{"formula": "HfZr2N3", "sg": "P-3m1, #164", "xc": "GGA-PBEsol", "ΔEf [eV/atom]": -1.98}
{"formula": "InBi", "sg": "P4/nmm, #129", "experimental value": "volume = 29.88 Å³/atom (diffraction)", "xc": "PET-OMat-S (machine-learned potential)", "V/N [Å^3/atom]": 31.4}
{"formula": "In3GaN4", "sg": "P3m1", "case": "+2% biaxial strain in the (0001) plane", "xc": "GFN1-xTB (tight binding)", "elastic strain energy [meV atom⁻¹]": 5.523, "average in-plane normal stress (+ tensile, − compressive) [GPa]": 2.685}
{"formula": "Ba4Y2Co6O13", "sg": "Fmmm, #69", "xc": "PBE+U", "maximum local spin moment [μB]": 2.590}
{"formula": "zinc-blende GaAs", "sg": "F-43m, #216", "experimental value": "volume = 22.59 Å³/atom (diffraction)", "xc": "PET-OMat-S (machine-learned potential)", "V/N [Å^3/atom]": 23.8}
{"formula": "CdO", "sg": "Fm-3m, #225", "xc": "r²SCAN", "polycrystalline shear modulus in the Voigt-Reuss-Hill approximation [GPa]": 52.22, "VRH Young's modulus [GPa]": 140.3, "single-crystal elastic constant C11 [GPa]": 221.7, "single-crystal elastic constant C12 [GPa]": 113.8, "single-crystal elastic constant C44 [GPa]": 51.07, "Poisson's ratio (Voigt–Reuss–Hill average)": 0.344}
{"formula": "KMn2O3", "sg": "R-3m", "xc": "r²SCAN", "maximum local spin moment [μB]": 4.420}
{"formula": "Os4Hg3Si3", "sg": "C2/m", "xc": "PET-MAD-S 1.6 (machine-learned potential)", "polycrystalline shear modulus in the Voigt-Reuss-Hill approximation [GPa]": 41.58, "VRH Young's modulus [GPa]": 113.2, "Poisson's ratio (Voigt–Reuss–Hill average)": 0.361, "longitudinal acoustic velocity (polycrystalline average) [km s⁻¹]": 3.698, "transverse wave speed cT in a polycrystalline solid [km s⁻¹]": 1.726, "Debye temperature derived from elastic moduli [K]": 224.1}
{"formula": "hcp Pt", "xc": "LDA", "remark": "without LO-TO splitting", "top zone-centre optical mode [cm-1]": 193}
{"formula": "Fe3Al", "sg": "Fm-3m, #225", "xc": "LDA", "remark": "without LO-TO splitting", "top zone-centre optical mode [cm-1]": 377}
{"formula": "PtZrP2", "sg": "P4/nmm, #129", "xc": "SevenNet-0 (machine-learned potential)", "ΔEf [eV/atom]": -0.80}
{"formula": "trigonal Se", "experimental value": "volume = 27.10 Å³/atom (diffraction)", "xc": "PBE+D3(BJ)", "remark": "doubtful: it relaxed to a cell whose proportions differ from the given one's by over 8%", "V/N [Å^3/atom]": 24.4}
{"formula": "CoPt3Ni2Si3", "sg": "P3m1, #156", "xc": "GGA-PBE", "spin polarization near EF [%]": -46.75, "maximum local spin moment [μB]": 1.874}
{"formula": "PtPdNi2Si4", "sg": "Pm", "case": "+1% biaxial strain in the (010) plane", "xc": "LDA", "average DOS within approximately ±0.2 eV of the Fermi level [states/eV per atom]": 0.326, "elastic strain energy [meV atom⁻¹]": 1.499, "average in-plane normal stress (+ tensile, − compressive) [GPa]": 2.041}
{"formula": "TiWN2", "sg": "P-6, #174", "xc": "r²SCAN", "V/N [Å^3/atom]": 10.5}
{"formula": "hcp Sc", "sg": "P63/mmc", "case": "at 6 GPa", "experimental value": "Sc (P63/mmc) at ambient pressure: highest zone-centre phonon = 230.5 cm⁻¹ (inelastic neutron scattering)", "xc": "MACE-MPA-0 (machine-learned potential)", "remark": "without LO-TO splitting", "top zone-centre optical mode [cm-1]": 250}